[DFT (PBEsol)] MnPb4S2Te3 in I4mm: highest spin moment of any atom = 4.285 μB
[DFT (r2SCAN)] SrFeBi2O6 in R3, +1% uniaxial strain along [0001]: highest spin moment of any atom = 4.039 μB, strain energy Es = 0.308 meV per atom, uniaxial stress (tension positive) = 0.843 GPa
[LAK] Ca3NiMnO6 in R-3c, -1.2% biaxial strain in the (11-20) plane (remark: not the ground state): highest spin moment of any atom = 2.753 μB [lab value: unstrained Ca3NiMnO6 (R-3c): ordered moment = 2.2 μB (for Mn, neutron powder diffraction)]
[optB88-vdW+U] strontium chromium fluoride (SrCrF6) in R-3m, No. 166: highest spin moment of any atom = 2.170 μB
[DFT (LDA)] Cr2AgS4 in Fd-3m, spins parallel: highest spin moment of any atom = 2.410 μB
[DFT (r2SCAN)] F6 Mo1 P1 in R-3, No. 148: highest spin moment of any atom = 2.589 μB, median photon energy hν for optical transitions = 7.913 eV
[BLYP] Cl1 H1 Ni1 O1 in Cm, No. 8, magnetic ordering: 120° spiral: highest spin moment of any atom = 1.512 μB, relative energy E_rel (ferromagnetic start = 0) = -6.324 meV per Ni atom
[MS-PBEl] MnPtO3 in R-3: highest spin moment of any atom = 4.403 μB
[DSH] magnesium vanadium oxide (MgVO3) in Cmcm, No. 63, biaxial ε∥ = -2%, (010) plane: highest spin moment of any atom = 1.069 μB, median photon energy hν for optical transitions = 13.56 eV
[hybrid DFT (HSE06)] cesium manganese oxide (Cs3MnO4) in I-42m, No. 121, at the lattice parameters of Cs3ReO4: highest spin moment of any atom = 1.800 μB
[rev-vdW-DF2] trippkeite (CuAs2O4), biaxial ε∥ = +0.75%, (110) plane: highest spin moment of any atom = 0.608 μB, strain energy Es = 0.427 meV per atom, average in-plane normal stress (+ tensile, − compressive) = 0.829 GPa
[hybrid DFT (HSE06)] Cu3 O12 Si4 Sr1 in Im-3, No. 204: highest spin moment of any atom = 0.739 μB